First-principles data

Cu₂GeS₂Se (Imm2), ε_biax = -1% in the (001) plane / DFT-LDA / density of states within about 0.2 eV of the Fermi level: 0.049 states/eV per atom / energy relative to the unstrained cell: 1.129 meV/atom / mean in-plane stress, positive in tension: -0.984 GPa
Li₃AsSe₄ (P-43m) / GGA-PBEsol (remark: without LO-TO splitting) / highest zone-center phonon frequency: 374 cm⁻¹
AlGaP₂ (R3m) / MS2 / energy relative to the P-4m2 structure: -0.30 meV/atom
Ga₃InTe₂S₂ (P3m1), at 3 gigapascals / PBE0-1/3 / calculated band gap: 1.87 eV
SnCd₂SiAs₄ (I-42m), uniaxial strain ∥ [100]: +2.4% / vdW-DF-cx / density of states within about 0.2 eV of the Fermi level: 0.117 states/eV per atom
SnZnSc₂O₆ (R3) / HSE / calculated band gap: 4.85 eV
YRbK₂I₆ (R3) / optPBE-vdW / calculated smallest direct gap: 3.603 eV
YHSe₂ (P2₁/m) / rVV10 / formation energy: -1.15 eV per atom
In2Ga3AlP2As4 (P1) / GGA-PBEsol / Vickers hardness (empirical estimate): 5.652 GPa / longitudinal speed of sound in a polycrystal: 4.921 km/s / transverse speed of sound in a polycrystal: 2.768 km/s / elastic Debye temperature: 320.4 K
AuAgSc (I4mm) / r²SCAN (remark: without LO-TO splitting) / highest zone-center phonon frequency: 218 cm⁻¹
SrBaO4 (C2/m) / HSE / calculated band gap: 4.10 eV
Cu₂Ru₃Mo (P4/mmm), in the MoPt₃Cu₂ lattice / GGA-PBEsol / density of states within about 0.2 eV of the Fermi level: 1.442 states/eV per atom / Drude plasma energy (mean over directions): 5.956 eV / Drude plasma energy (in the basal plane): 6.638 eV / Drude plasma energy (along c): 4.275 eV / resistivity times mean free path, ρλ (mean over directions): 5.560 10⁻¹⁶ Ω m² / resistivity times mean free path, ρλ (in the basal plane): 4.542 10⁻¹⁶ Ω m²
Mn₂OSe (I-42d) / mTASK (remark: not the ground state) / net magnetic moment: 2.50 μB per atom
ZnO (P6₃mc), ε_biax = -1% in the (11-20) plane / HSE / calculated band gap: 2.41 eV [expt.: unstrained ZnO (phase not stated): band gap 3.37 eV (intrinsic ZnO)]
LiZnSbO4 (I-4) / GGA-PBEsol / elastic constant C33: 96.24 GPa / elastic constant C44: 33.61 GPa / Poisson's ratio (Hill average): 0.360
AlAgS₂ (Pna2₁) / DFT-LDA / volume: 20.2 Å³ per atom [expt.: AlAgS2 (P3m1): volume 18.14 Å³/atom (diffraction)]